- cubic LiO4Re [Fd-3m]: r2SCAN formation energy per atom -1.95 eV/atom [experimental value: LiO4Re (phase not stated): formation enthalpy = -253.4 kcal/mol (298 K)]
- tetragonal HfO6Sr2Zr [P4/mcc]: HSE06@PBE calculated minimum direct band gap 5.700 eV
- tetragonal CuLaOSe [P4/nmm], +3% biaxial strain in the (001) plane: PET-MAD-S 1.6 (machine-learned potential) volume 18.4 Å3/atom [experimental value: unstrained CuLaOSe (P4/nmm): volume = 18.19 Å³/atom (diffraction)]
- PtCuAl3 [P3m1]: PBE (remark: doubtful: it includes the strain energy of another functional's geometry) formation energy per atom -0.58 eV/atom
- orthorhombic BiGe2O6Sc [Amm2]: HSE06 calculated bandgap energy 0.00 eV
- orthorhombic AlGaTe3 [Imma]: PET-OMat-S (machine-learned potential) volume 29.2 Å3/atom
- rhombohedral Cl6Cs2LiSc [R-3m]: HSE06 calculated minimum direct band gap 5.510 eV
- monoclinic ordered Sc0.8In0.2N [C2/m]: PBEsol density 5.299 g/cm^3, average nearest-neighbour interatomic distance 2.208 Å, lattice parameter a 10.54 Å, b lattice parameter 3.194 Å, unit-cell parameter c 7.790 Å, conventional unit cell angle β 119.3 deg
- NbSSe, freestanding sheet: r2SCAN (remark: doubtful) work function φ 5.96 eV
- trigonal F3In [P-3m1]: RPBE calculated minimum direct band gap 3.378 eV [experimental value: F3In (R-3c): band gap = 8.2 eV]
- tetragonal Al4Ba [I4/mmm], +1.5% uniaxial strain along [001]: PBEsol volume 23.0 Å3/atom
- monoclinic ordered Al0.5In1.5O3 [Pm]: PBEsol volume 12.1 Å3/atom
- RbOH [P21/m]: PBEsol lattice parameter a 4.151 Å, b lattice parameter 4.120 Å, unit-cell parameter c 5.953 Å, density 3.452 g/cm^3, average nearest-neighbour interatomic distance 1.571 Å, conventional unit cell angle β 104.4 deg [experimental value: density = 3.203 g/cm³ (284 K)]
- tetragonal CuSe [P4/nmm], +0.8% uniaxial strain along [110]: LDA electronic density of states near the Fermi level (within about 0.2 eV) 0.674 states/eV per atom, average Fermi velocity 4.751 10⁵ m/s
- zincblende InP [F-43m], -1% biaxial strain in the (001) plane: PBEsol+SOC calculated minimum direct band gap 0.335 eV [experimental value: unstrained InP (sphalerite, F-43m): band gap = 1.35 eV (at Γ)]
- GdBi [Fm-3m], +0.8% biaxial strain in the (111) plane: PET-OMat-S (machine-learned potential) volume 33.3 Å3/atom